| formula | space group | functional | result | lab value |
|---|---|---|---|---|
| NdB6 | Pm-3m | r²SCAN | density 4.94 g/cm³; energy above competing phases -94 meV/atom; states at Fermi level 0.11 per eV per atom | density = 4.95 g/cm³ (cubic, theoretical density) |
| Cs1 Cu1 O2 | Cmcm, #63 | HSE06 | volume 22 Å³/atom | volume = 21.59 Å³/atom (diffraction) |
| C4 O4 Pb1 | C2/m, #12 | r²SCAN, of the electrons alone | birefringence 0.796; refractive index 1.992 | - |
| rhombohedral CdTiO3 | - | r²SCAN+rVV10 | volume 12 Å³/atom | volume = 11.85 Å³/atom (diffraction) |
| MnF4 | I-42d | r²SCAN+U | largest atomic moment 2.35 μB; magnetisation 0.00 T; lead of parallel spins over the best other order -4 meV per magnetic atom | - |
| ordered Cd0.5Zn0.5Se2C2N2 | I-4, #82 | a fit to the RPA's screening (on r²SCAN's bands) | inverse range of the screening 1.19 Å⁻¹ | - |
| O4 Sn1 W1 | P21/c, #14 | r²SCAN+rVV10 | net magnetic moment 0.0 μB/atom | - |
| Ag2 Cd5 In4 Se12 | P21, #4 | r²SCAN+rVV10 | volume 28 Å³/atom | - |
| Ca4MgTl5 | P4/mmm | r²SCAN, for the best-conducting or the mean polarisation | energy of the lowest plasmon for the best-conducting or the mean polarisation 10.61 eV | - |
| ordered CdSiSb0.4As1.6 | I-4, #82 | r²SCAN | formation energy -0.1 eV/atom | - |
| I4 Pb1 Tl2 | Cmmm, #65 | r²SCAN+rVV10 | density 5.77 g/cm³; energy above competing phases 43 meV/atom; cohesive energy 2.64 eV/atom | - |
| YSn2TaO6 | Fm-3m | r²SCAN | volume 15 Å³/atom | - |
| C1 Cl1 N1 Pb1 S1 | P-1, #2 | r²SCAN | formation energy -0.4 eV/atom | - |
| Os3 Re1 Yb2 | P63/mmc, #194 | PBEsol | formation energy -0.1 eV/atom | - |
| Be1 Ir1 Rh1 Si1 | F-43m, #216 | phonons alone in PBEsol, at 300 K | mean free path of electrons at 300 K 28.6 nm | - |
| Be3 Ni4 Zn1 | P4/mmm, #123 | r²SCAN | density 7.23 g/cm³; energy above competing phases 1 meV/atom; cohesive energy 4.35 eV/atom; states at Fermi level 0.27 per eV per atom | - |